DFT results

1. AuCu₂In₃Ni₃Pd₃ (P1̄, triclinic): SevenNet-0 (machine-learned potential) (remark: doubtful: it relaxed to a cell whose proportions differ from the given one's by over 8%) shear modulus (Hill average) 26.75 GPa, Young's modulus (Hill average) 75.43 GPa, highest zone-centre vibration of the computed cell 211.1 cm⁻¹, energy of mixing from PdNiAuIn and PdNiCuIn in the Pmmm structure 4.160 meV/atom, Poisson's ratio (Hill average) 0.410, longitudinal speed of sound in a polycrystal 4.054 km/s
2. Bi2O2Te (I4/mmm): HSE computed smallest direct gap 1.717 eV
3. Hg₄S₃Se (I4/mmm, tetragonal): optB88-vdW elastic constant C33 94.49 GPa, elastic constant C44 19.98 GPa, Poisson's ratio (Hill average) 0.362, longitudinal speed of sound in a polycrystal 3.200 km/s, transverse speed of sound in a polycrystal 1.489 km/s, elastic Debye temperature 176.2 K
4. Mg₅Se₃Te₂ (R3m, rhombohedral): r²SCAN formation energy -1.28 eV per atom
5. AcInO₄Sr (I4mm, tetragonal): GGA-PBEsol (remark: without LO-TO splitting) highest zone-center phonon frequency 681 cm⁻¹
6. Cd2SeTe (I-42d), at 1 GPa: GGA-PBEsol (remark: without LO-TO splitting) highest zone-center phonon frequency 189 cm⁻¹
7. NbRb₃SeTe₃ (R3m, rhombohedral), biaxial ε∥ = -2.4%, (0001) plane: GGA-PBEsol lowest optical phonon at the zone centre (negative if imaginary) 38.65 cm⁻¹
8. BiSbAlS4Br (Cm): r2SCAN+D3(BJ) lattice constant a 12.05 Å, lattice constant b 3.727 Å, lattice constant c 9.401 Å, density 5.011 g/cm³, mean distance to the nearest neighbour 2.543 Å, β of the conventional cell 117.3 °
9. Ca2PtSe (P4/mmm), on the lattice of Ba2PtSe: HSE computed smallest direct gap 1.455 eV
10. NbCo5 (Cmmm), on the lattice of NbIr5: r²SCAN net magnetic moment 1.37 μB per atom
11. PbSn3Se4 (Cmmm): CAM-B3LYP computed band gap 2.26 eV
12. Al₅As₄Sb (Imm2, orthorhombic): HSE computed smallest direct gap 1.580 eV
13. magnesium tungstate (C2/c, monoclinic): HSE computed smallest direct gap 5.316 eV [observed: MgWO4 (P2/c): band gap = 4.95 eV (77 K, excitation threshold of thermally stimulated luminescence)]
14. Pd₂Sc₃SiZn₃ (P6̄2m, hexagonal): r²SCAN volume 17.0 Å³ per atom
15. CeAu2Cd (Fm-3m): v2-sregTM density of states within about 0.2 eV of the Fermi level 1.305 states/eV per atom, mean Fermi velocity 2.995 10⁵ m/s, spin polarisation near the Fermi level 39.70 %, largest spin moment on one atom 0.839 μB
16. AlSb₃Zr₂ (P4̄m2, tetragonal): PET-MAD-S 1.6 (machine-learned potential) bulk modulus 85 GPa